Simulation summary

Task: estimate the PBE result for Pb2TiTaO6 (P4/mmm, tetragonal) (under uniaxial strain of +0.8% in the [110] direction).
Answer: volume 13 Å³/atom

Task: estimate the PBEsol result for InCuO (Cmme, orthorhombic) (at a pressure of 2.5 GPa).
Answer: longest distance from O to its first shell of neighbours 1.827 Å and change in volume -8.170 %

Task: estimate the r2SCAN result for a 2D form of AgBiCl4.
Answer: mean electron mass 0.55 m_e

Q: What does PBE give for SnSi5C6 (P3m1) (+1.2% biaxial strain in the (0001) plane)?
A: The mean electron mass is 0.42 m_e.

Q: What does SevenNet-l3i5 (machine-learned potential) give for HfTi3O8 (C222) (+1.5% uniaxial strain along [100])?
A: The volume is 12 Å³/atom.

Q: What does LDA give for cubic perovskite yttrium monoaluminate (Pm-3m, cubic) (at a pressure of 15 GPa)?
A: The volume is 9 Å³/atom.
In the lab, YAlO3 (P63/mmc) at ambient pressure shows a volume of 12.34 Å³/atom (diffraction).

Q: What does LDA give for tungsten trisulphide (P4/ncc, tetragonal)?
A: The calculated band gap is 0.9 eV.

Q: What does r2SCAN give for NaMn3Ru4O12 (Im-3, cubic)?
A: The largest spin moment on one atom is 3.860 μB.